First-principles data

r2SCAN meta-GGA predicts that Ag8In3Bi (R3m) (remark: doubtful: the k-mesh, or the interpolation on it, may be too coarse) has an electronic density of states near the Fermi level (within about 0.4 eV) of 0.280 states/eV per atom.
PET-OMat-S (machine-learned potential) predicts that Ti4NiGaN2 (P-6m2) (-0.5% uniaxial strain along [1-100]) has a cell volume per atom of 12.5 Å³/atom.
optB88-vdW gives WMo<sub>2</sub>CrC<sub>4</sub> (Imm2, no. 44) (Imm2 ordering, 44% unlike pairs) a calculated electronic band gap of 0.00 eV.
r2SCAN meta-GGA gives Y3GaO6 (Cmc21) (at 5 GPa) a calculated electronic band gap of 4.45 eV. In experiments on Y3GaO6 (Cmc21) at ambient pressure, the band gap is 5.49 eV (powder, UV-visible absorption).
OFR2 gives ScP (P63/mmc) a cell volume per atom of 19.1 Å³/atom. When ScP (Fm-3m) is measured, the volume is 18.74 Å³/atom (diffraction).
revPBE0 predicts that GdNaS<sub>2</sub> (R-3m, no. 166) has a maximum site-projected spin moment of 6.857 μ_B.
DD-r²SCANH predicts that Rb<sub>2</sub>SiSb<sub>2</sub> (Ibam, no. 72) ((010) biaxial strain, ε = +1%) has a calculated minimum direct band gap of 1.772 eV.
HSE06 hybrid DFT predicts that Sr3SiO (Pnma) (+4.5% shear strain between [010] and [001]) has a calculated electronic band gap of 0.84 eV. When Sr3SiO (Pnma) is measured, the optical gap is 0.84 eV (from a Tauc plot for a direct gap, at room temperature, by diffuse reflectance, on a pressed powder).
rev-vdW-DF2 predicts that ZrCoSi (Pnma, no. 62) ((010) biaxial strain, ε = -1.2%) has an electronic density of states near the Fermi level (within about 0.4 eV) of 0.710 states/eV per atom.
r2SCAN meta-GGA predicts that Cu3Bi (P63/mmc) has a heat of formation of 0.19 eV per atom.
r²SCAN-L predicts that LiZrRhSi (F-43m) has a hole conductivity effective mass (directional harmonic mean) of 0.982 m_0.
HSE06 hybrid DFT gives Pb<sub>4</sub>SnSTe<sub>2</sub>Se<sub>2</sub> (C2/m, no. 12) a calculated electronic band gap of 0.68 eV.
HSE06 hybrid DFT predicts that CaCu<sub>2</sub>In (R-3m, no. 166) (remark: without LO-TO splitting) has a highest optical phonon frequency at Γ of 198 cm^-1.
HSE06 hybrid DFT gives Na<sub>2</sub>InAlTe<sub>4</sub> (I-4, no. 82) a cell volume per atom of 36.2 Å³/atom.
HSE06 hybrid DFT predicts that Lu<sub>4</sub>SiSe<sub>3</sub> (I4/mmm, no. 139) (using the Y<sub>4</sub>SiSe<sub>3</sub> cell parameters) has a calculated electronic band gap of 0.00 eV.
r2SCAN meta-GGA gives NiAgCu<sub>2</sub> (P2/m, no. 10) ((100) biaxial strain, ε = +1%) an a-axis length of 4.445 Å, a unit-cell parameter b of 2.694 Å, a lattice parameter c of 4.538 Å, a crystal density of 9.487 g/cm^3, a mean distance to the closest neighbouring atom of 2.599 Å and a shortest Ni–X distance (X in the first shell) of 2.599 Å.